DFT results

HSE06 run on Ca2MgSe3 (Immm, no. 71) finished: formation energy = -1.91 eV/atom
PET-MAD-S 1.6 (machine-learned potential) run on Rh2Pd7 (P-31m, no. 162) finished: formation energy = 0.03 eV/atom
MACE-MPA-0 (machine-learned potential) run on NiSe2 (I41/amd) finished: formation energy = -0.24 eV/atom [measured: NiSe2 (Pa-3): formation enthalpy = -0.3762 eV/atom (298 K, quoted from Gmelin's Handbook of Inorganic Chemistry)]
BEEF-vdW run on ordered Hf0.8Zr0.2S1.6Te0.4 (C2/m, no. 12), freestanding sheet, 1 ML (remark: doubtful: it includes the strain energy of another functional's geometry) finished: formation energy = -1.41 eV/atom
PBEsol run on Ba4Ag4ZnCoO4Se4 (Cmmm) finished: formation energy = -1.35 eV/atom
SevenNet-0+D3(BJ) (machine-learned potential) run on ordered PtS1.5Se0.5 (C2/m, no. 12) (remark: doubtful: it relaxed to a cell whose proportions differ from the given one's by over 8%) finished: formation energy = -0.43 eV/atom
r²SCAN+D3(BJ) run on CuAgTlAlS4 (I-4, no. 82) (remark: doubtful: it includes the strain energy of another functional's geometry) finished: formation energy = -0.64 eV/atom
PBEsol run on CaGe4O9 (C2, no. 5) finished: formation energy = -2.00 eV/atom
PET-OMat-S (machine-learned potential) run on Co2Pt5Ni3 (C2/m) finished: formation energy = -0.10 eV/atom
HSE06 run on Rh4CoGa5 (P4/mmm) (remark: doubtful: it includes the strain energy of another functional's geometry) finished: formation energy = -0.80 eV/atom
r²SCAN+SOC run on CsRbPdSe2 (Imm2, no. 44) (remark: doubtful: it includes the strain energy of another functional's geometry) finished: formation energy = -1.05 eV/atom
rev-vdW-DF2 run on 2H-MoSSe (P63mc), sheet, 1 layer finished: formation energy = -0.78 eV/atom